In experiments on LuN (Fm-3m), the band gap is 1.55 eV (rock-salt). NaCl-type lutetium(III) nitride (at the r2SCAN geometry) was studied in LC-ωPBE, where its theoretical band gap equals 5.29 eV.
Measurements on Be2B (Fm-3m) find a formation enthalpy of -16.7 kcal/mol (298 K). antifluorite diberyllium boride was studied in vdW-DF-cx, where its formation energy equals 0.03 eV/atom.
In the lab, AgBr (Fm-3m) shows a C44 of 7.3 GPa (single crystal, 298 K). Within vdW-DF2, rock-salt AgBr (Fm-3m) is found to have an elastic constant C33 of 48.9 GPa, an elastic constant C44 of 7.6 GPa and an elastic constant C66 of 7.6 GPa.
As measured, EuF2 (Fm-3m) has a zone-centre LO phonon of 347 cm⁻¹ (fluorite, 298 K). Within PBEsol+U, on the crystal relaxed again in that, with a U of 8.8 eV on Eu, EuF2 (Fm-3m) is found to have a highest phonon at Γ with LO-TO splitting of 348 cm⁻¹ and a LO phonon at Γ of 348 cm⁻¹.
As measured, AlSb (F-43m) has a cohesive energy of 652 kJ/mol (heats of formation). Within AFQMC, aluminium antimonide (after r2SCAN+rVV10 structural relaxation) is found to have a cohesive energy of 3.49 eV per atom.
In the lab, Na3Sb (P63/mmc) shows a band gap of 1.1 eV (hexagonal, Na3As type, n-type). Within r²SCAN0, hexagonal Na3Sb (P63/mmc) is found to have a theoretical least direct gap of 1.91 eV.
Experiment gives FeTe (P4/nmm) a = 3.82, c = 6.29 Å (295 K, powder X-ray diffraction). Within revTPSS, PbO-type ferrous telluride is found to have a lattice constant a of 3.557 Å and a lattice constant c of 6.718 Å.
Experiment gives Cu3Mg(OH)6Cl2 (P-3m1) a volume of 10.88 Å³/atom (293 K, diffraction). Cu3Mg(OH)6Cl2 (P-3m1) was studied in revTPSS, where its volume equals 10.8 Å³/atom.